First-principles data

Formula, Symmetry, Case, Method, Remark, Result, measured
In4CdSb4S, R3m, -, PBEsol, -, G_Hill 19.55 GPa; Hill-averaged Young's modulus 51.06 GPa; elastic stiffness c11 74.28 GPa; elastic stiffness c12 31.02 GPa; elastic stiffness c13 26.13 GPa; elastic stiffness c33 79.22 GPa, -
CuBaGe3, I4mm, "La_Ba, 1/5 substitution", HSE06, -, average DOS within approximately ±0.4 eV of the Fermi level 0.224 states/eV per atom, -
Ga2TiMg, P4/mmm, "Cd_Mg, 1/8 substitution", r2SCAN, -, average DOS within approximately ±0.4 eV of the Fermi level 0.379 states/eV per atom, -
PbAt2, Cmc2_1, -, r2SCAN+rVV10, -, volume 44.5 Å³/atom, -
RbCuMnTeS, C2221, -, r2SCAN, not the ground state; doubtful, m_e* 1.20 m₀, -
beta-tin nitride, -, -, PBEsol+D3, -, calculated electronic band gap 0.19 eV, "Sn3N4 (γ, spinel, Fd-3m): band gap = 1.55 eV"
Li3BrI2, Imm2, "Se_I, 1/18 substitution", optB88-vdW, -, net μ_spin per cell 1 μ_B; maximum spin magnetic moment on a single atom 0.708 μ_B, -
Sr3Au2Pb4, C2/m, -, HSE06, -, average DOS within approximately ±0.4 eV of the Fermi level 0.331 states/eV per atom, -
A15 Nb3Si, Pm-3n, "Hf_Nb, 1/24 substitution", optB86b-vdW, -, average DOS within approximately ±0.4 eV of the Fermi level 1.089 states/eV per atom, -
hexagonal close-packed tin, -, -, PET-MAD-S 1.6 (machine-learned potential), -, volume 27.1 Å³/atom, "Sn (I41/amd): volume = 27.06 Å³/atom (298 K, diffraction)"
Ga4Cu3PdY2, C222, "Zn_Ga (site 3 of 3), 1/12 substitution", PET-OMat-S (machine-learned potential), -, energy of substitution 0.56 eV, -
Zn8TiMg3, P3m1, "Cd_Mg (next to 4 Mg and 12 Zn), 1/9 substitution", HSE06, -, average DOS within approximately ±0.4 eV of the Fermi level 0.344 states/eV per atom, -
(0 1 0)-oriented ZnCdSeTe surface, Cc, 4.3 Å thick film, HISS, -, electron affinity 3.10 eV, -
La2CaTe3, P-3m1, -, r2SCAN+SOC, -, calculated electronic band gap 0.00 eV, -
Ga2In3As4Sb, Cm, -, LDA, doubtful: it includes the strain energy of another functional's geometry, formation enthalpy -0.22 eV atom⁻¹, -
6H-silicon carbide, -, "Mo_Si (site 1 of 3), doped with 4.17% molybdenum", r2SCAN, -, net μ_spin per cell 2 μ_B, -
Zn4Au2Mg3, C2/m, -, HSE06, -, calculated electronic band gap 0.00 eV, -
Al2Ga5ScN8, Cm, "Fe_Ga (site 5 of 5), 1/10 substitution", r2SCAN, -, unit-cell parameter a 21.38 Å; lattice constant b 3.205 Å; unit-cell parameter c 5.568 Å; average bond length at the dopant site (4 nearest neighbors) 1.976 Å; change in cell volume per atom 0.236 %, -
Cu2ZrCa, P4/mmm, "neutral V_Cu, 32-atom cell, chemical potentials of the pure elements", HSE06, doubtful: it includes the strain energy of another functional's geometry, ΔE_f 0.97 eV, -
Ni4Zr3Si2, P-62m, -, PET-OMat-S (machine-learned potential), without LO-TO splitting, highest-frequency Γ mode without LO–TO splitting 374 cm-1, -
Sn3GeSi6, Cm, "Bi_Si (site 3 of 6), 1/18 substitution", r2SCAN+D3(BJ), doubtful, net μ_spin per cell 0.375 μ_B; maximum spin magnetic moment on a single atom 0.040 μ_B, -
TaMoS3Se, Pmc21, "sheet, 2 layers", MS0, -, average DOS within approximately ±0.2 eV of the Fermi level 0.387 states/eV per atom, -
Ru2IrSi3, P4/mmm, "(110) surface, 10.4 Å film", HSE06, doubtful: it includes the strain energy of another functional's geometry, specific surface energy 0.92 J m⁻², -
(0 1 0)-oriented triiron boride surface, Pnma, 9.8 Å thick film, PBEsol, -, average nearest-neighbor distance 2.039 Å; z_max − z_min of the slab's atomic positions 8.938 Å; minimum atomic pair distance r_min 2.015 Å, -